{"formula": "La2Cu2O2TeS", "sg": "P4mm", "xc": "r2SCAN", "ε_inf": 7.35, "ionic dielectric constant": 13.6, "optical index n": 2.71, "refractive index anisotropy (Δn)": 0.210, "sub-bandgap reflectance": 0.213, "electronic polarizability αe [Å³ per formula unit]": 24.3}
{"formula": "Cu₃CdTi₄O₁₂", "sg": "No. 204", "xc": "HSE06", "ε_inf": 6.01, "optical index n": 2.45, "refractive index anisotropy (Δn)": 0.000, "sub-bandgap reflectance": 0.177, "electronic polarizability αe [Å³ per formula unit]": 30.1}
{"formula": "Ag₂MnGeSe₄", "sg": "No. 31", "xc": "HSE06", "ε_inf": 6.69, "optical index n": 2.59, "refractive index anisotropy (Δn)": 0.104, "sub-bandgap reflectance": 0.196, "electronic polarizability αe [Å³ per formula unit]": 31.2}
{"formula": "GaP (gallium phosphide)", "sg": "No. 136", "experiment": "GaP (cubic, F-43m): electronic permittivity 9; GaP (sphalerite, F-43m): refractive index 3.37", "xc": "HSE06", "ε_inf": 8.40, "optical index n": 2.90, "refractive index anisotropy (Δn)": 0.076, "sub-bandgap reflectance": 0.237, "electronic polarizability αe [Å³ per formula unit]": 7.26}
{"formula": "orthorhombic germanium disulfide", "sg": "No. 43", "experiment": "refractive index 2.3 (orthorhombic, single crystal, greatest principal value, yellow light)", "xc": "r2SCAN and r2SCAN+rVV10", "ε_inf": 4.84, "ionic dielectric constant": 2.17, "optical index n": 2.20, "refractive index anisotropy (Δn)": 0.197, "sub-bandgap reflectance": 0.141, "electronic polarizability αe [Å³ per formula unit]": 10.2}
{"formula": "AgSb(PO₄)₂", "sg": "No. 147", "xc": "HSE06", "ε_inf": 2.97, "optical index n": 1.72, "refractive index anisotropy (Δn)": 0.026, "sub-bandgap reflectance": 0.071, "electronic polarizability αe [Å³ per formula unit]": 14.3}
{"formula": "BaGd₂PtO₅", "sg": "No. 127", "xc": "HSE06", "ε_inf": 4.82, "optical index n": 2.20, "refractive index anisotropy (Δn)": 0.071, "sub-bandgap reflectance": 0.140, "electronic polarizability αe [Å³ per formula unit]": 17.3}
{"formula": "PtSnSe", "sg": "Pca21", "xc": "r2SCAN", "ε_inf": 20.4, "ionic dielectric constant": 6.59, "optical index n": 4.52, "refractive index anisotropy (Δn)": 0.083, "sub-bandgap reflectance": 0.407, "electronic polarizability αe [Å³ per formula unit]": 13.0}
{"formula": "Ba₂ZnSb₂", "sg": "No. 72", "xc": "r2SCAN and r2SCAN+rVV10", "ε_inf": 10.2, "ionic dielectric constant": 8.46, "optical index n": 3.19, "refractive index anisotropy (Δn)": 0.359, "sub-bandgap reflectance": 0.273, "electronic polarizability αe [Å³ per formula unit]": 31.9}
{"formula": "CuAu-ordered GaAlN₂", "sg": "No. 115", "experiment": "Al0.5Ga0.5N (alloy, P63mc): electronic permittivity 4.4 (film, in the basal plane, infrared ellipsometry)", "xc": "HSE06", "ε_inf": 4.66, "optical index n": 2.16, "refractive index anisotropy (Δn)": 0.004, "sub-bandgap reflectance": 0.134, "electronic polarizability αe [Å³ per formula unit]": 5.71}
{"formula": "K2Cu2GeS4", "sg": "P2/c", "xc": "HSE06", "ε_inf": 4.75, "optical index n": 2.18, "refractive index anisotropy (Δn)": 0.305, "sub-bandgap reflectance": 0.137, "electronic polarizability αe [Å³ per formula unit]": 25.7}
{"formula": "CsInP₂O₇ (cesium indium pyrophosphate)", "sg": "No. 14", "xc": "HSE06", "ε_inf": 2.56, "optical index n": 1.60, "refractive index anisotropy (Δn)": 0.005, "sub-bandgap reflectance": 0.053, "electronic polarizability αe [Å³ per formula unit]": 13.8}
{"formula": "Cs₂Mg(H₂P₂O₇)₂·2H₂O", "sg": "No. 2", "xc": "HSE06", "ε_inf": 2.27, "optical index n": 1.51, "refractive index anisotropy (Δn)": 0.036, "sub-bandgap reflectance": 0.041, "electronic polarizability αe [Å³ per formula unit]": 27.6}
{"formula": "Tm(SeO₃)Cl", "sg": "No. 62", "xc": "r2SCAN", "ε_inf": 3.21, "ionic dielectric constant": 5.05, "optical index n": 1.79, "refractive index anisotropy (Δn)": 0.095, "sub-bandgap reflectance": 0.080, "electronic polarizability αe [Å³ per formula unit]": 10.8}
{"formula": "HgZnTe₂", "sg": "No. 115", "xc": "r2SCAN and r2SCAN+rVV10", "ε_inf": 10.4, "ionic dielectric constant": 5.77, "optical index n": 3.23, "refractive index anisotropy (Δn)": 0.033, "sub-bandgap reflectance": 0.278, "electronic polarizability αe [Å³ per formula unit]": 22.6}
{"formula": "VMoF6", "sg": "Fm-3m", "xc": "HSE06", "ε_inf": 2.37, "optical index n": 1.54, "refractive index anisotropy (Δn)": 0.000, "sub-bandgap reflectance": 0.045, "electronic polarizability αe [Å³ per formula unit]": 9.51}